Computed values

Compound & Symmetry & Case & Functional & Result & measured \\
\hline
ordered CuIn0.5Ga0.5Te2 & I-4, #82 & - & GW (G0W0@r2SCAN) & calculated band gap 1.20 eV & CuIn0.5Ga0.5Te2 (alloy, I-42d): band gap = 1.27 eV (film, optical absorption) \\
Ir3CaSi7 & R-3c, #167 & - & r2SCAN meta-GGA & unsigned quadrupole coupling constant (QCC) of Ir 104 MHz; highest nuclear quadrupole resonance frequency of iridium 59.3 MHz & - \\
AlAu2Zr3 & P4/mmm, #123 & Mössbauer signal from 197Au nuclei & r2SCAN meta-GGA & Mössbauer quadrupole splitting of gold -1.84 mm/s; electric field gradient Vzz at Au -17.4 ×10²¹ V/m²; Au-site field-gradient asymmetry parameter 0.00 & - \\
Eu2CsF7 & C2/m, #12 & - & r2SCAN meta-GGA & minimum Eu–F interatomic distance 2.24 Å; minimum Cs–F interatomic distance 3.10 Å & - \\